Computed values

formula, space group, system, method, remark, result, lab value
trigonal Ga2NAs, P3m1, at a pressure of 2 GPa, rev-vdW-DF2, -, volume per atom 15.7 A^3/atom, -
Ta2GeO2, -, free-standing 2D crystal, MS2, -, workfunction 5.13 eV, -
hexagonal YSc, P-6m2, (0001) in-plane biaxial strain of +1.2%, DFT-PBE, -, calculated E_gap 0.00 eV, -
rhombohedral Ga2NP, R3m, at a pressure of 3 GPa, DFT-PBE, -, relative volume variation -2.796 %, -
orthorhombic ordered Si2.5Ge0.5C2, Imm2, -, DFT-r2SCAN, -, volume per atom 11.9 A^3/atom, -
hexagonal TaMoSe4, P-6m2, (0001) in-plane biaxial strain of +2%, PBE+D3(BJ), -, density of states within about 0.2 eV of the Fermi energy 0.429 states/eV per atom; strain energy 10.03 meV/atom; mean in-plane stress σ_∥ (positive = tensile) 3.933 GPa, -
orthorhombic MgAl2, Cmcm, in the unit cell of InAl2, DFT-r2SCAN, -, mean nearest-neighbor separation 2.863 angstrom; Mg-site bond length averaged over the 12 nearest neighbours 3.128 angstrom, -
BiSbSe2Te, -, "free-standing 2D crystal, biaxially strained in plane by +2.25%", PET-OMat-S+D3(BJ) (machine-learned potential), -, strain energy 6.315 meV/atom; avg. in-plane σ_2D (tension > 0) 1.498 N/m, -
In2Ga2AsPSb2, Pm, -, DFT-PBE, -, calculated density 5.135 g/cm³; mean nearest-neighbor separation 2.570 angstrom; unit-cell edge length a 7.534 angstrom; unit-cell parameter b 4.344 angstrom; length of lattice vector c 7.546 angstrom; β (conventional cell) 109.8 °, -
orthorhombic GaAl2Sb3, Imm2, under uniaxial strain of +1% in the [010] direction, AM05, -, calculated E_gap 0.70 eV, -
orthorhombic BaZrTe6, Amm2, (001) in-plane biaxial strain of -3%, DFT-r2SCAN, -, density of states within about 0.2 eV of the Fermi energy 0.279 states/eV per atom, -
wurtzite CdS, P63mc, -, HSE06@PBE, -, calculated E_gap 2.04 eV, band gap = 2.4 eV (295 K)
orthorhombic Ta2TiSi6, C222, -, PET-OMat-S (machine-learned potential), -, formation energy from the elements -0.49 eV per atom, -
tetragonal ordered Zn0.8Hg0.2S, I-4m2, -, DFT (LDA), -, volume per atom 20.0 A^3/atom, -
CsCl-type ScAg, -, -, PBEsol+SOC, -, calculated E_gap 0.00 eV, -
KNbO3, P4mm, -, PBE0@PBE, -, calculated lowest direct bandgap 4.965 eV, -
tetragonal lead titanium oxide, P4mm, -, DFT-PBE, -, unit-cell edge length a 3.842 angstrom; length of lattice vector c 4.761 angstrom; calculated density 7.162 g/cm³; mean nearest-neighbor separation 1.993 angstrom; minimum first-shell distance around O 1.747 angstrom; d_max from O to its first coordination shell 1.992 angstrom, "a = 3.898, c = 4.151 Å (macedonite), density = 7.9 g/cm³ (single crystal)"
orthorhombic RhCo3, Cmmm, -, RPBE, -, net spin moment 1.49 μB per atom, -
cubic ordered PbSe0.25S0.75, Pm-3m, -, DFT-PBE, -, unit-cell edge length a 6.065 angstrom; calculated density 7.474 g/cm³; mean nearest-neighbor separation 3.032 angstrom; minimum first-shell distance around Se 3.032 angstrom; d_max from Se to its first coordination shell 3.032 angstrom, -
triclinic Hf3ZrTi2N6, P-1, (001) in-plane biaxial strain of -1.6%, DFT-PBEsol, doubtful: it relaxed to a cell whose proportions differ from the given one's by over 8%, volume per atom 10.6 A^3/atom, -
tetragonal CsAgO, I4/mmm, starting from the I-4m2 structure, PBEsol+D3(BJ), doubtful: it includes the strain energy of another functional's geometry, formation energy from the elements -0.79 eV per atom, -
GaTe, -, sheet, PBE+D3(BJ), -, electron band mass 0.28 m0, -
trigonal lanthanum yttrium sulfide, P3m1, -, DFT-PBEsol, doubtful, total (electronic + ionic) dielectric constant 18.7, -
monoclinic Ga5AlN6, Cm, -, DFT (LDA), -, reciprocal of the direction-averaged inverse hole effective mass 0.451 m0, -
tetragonal Li2NbSe2, P-4m2, -, DFT-PBEsol, -, calculated density 4.291 g/cm³; mean nearest-neighbor separation 2.547 angstrom; unit-cell edge length a 4.093 angstrom; length of lattice vector c 6.116 angstrom; Nb-site bond length averaged over the 4 nearest neighbours 2.543 angstrom, -
β-bismuth(I) iodide, -, -, r2SCAN+rVV10, -, reciprocal of the direction-averaged inverse hole effective mass 0.488 m0, -
hexagonal PdIrGe, P63/mmc, -, DFT (LDA), without LO-TO splitting, highest-frequency Γ mode without LO–TO splitting 249 cm^-1, -
tetragonal SrSc2PbO6, P4/mmm, at a pressure of 3 GPa, DFT-PBEsol, -, relative volume variation -2.192 %, -
trigonal lutetium(III) fluoride, P-3m1, -, PBE+D3, -, volume per atom 14.2 A^3/atom, -
Ru3Pt, Pmm2, +0.8% uniaxial strain along [010], PET-OMat-S (machine-learned potential), -, strain energy 1.095 meV/atom; applied uniaxial stress (σ > 0 for tension) 3.154 GPa, -
rhombohedral ordered AlP0.5As0.5, R3m, +2.4% [0001]/[1-100] shear strain, DFT-PBEsol, -, mean nearest-neighbor separation 2.391 angstrom; minimum first-shell distance around P 2.371 angstrom; d_max from P to its first coordination shell 2.403 angstrom, -
fluorite-type CoSi2, Fm-3m, -, PW91, -, volume per atom 12.9 A^3/atom, volume = 12.87 Å³/atom (diffraction)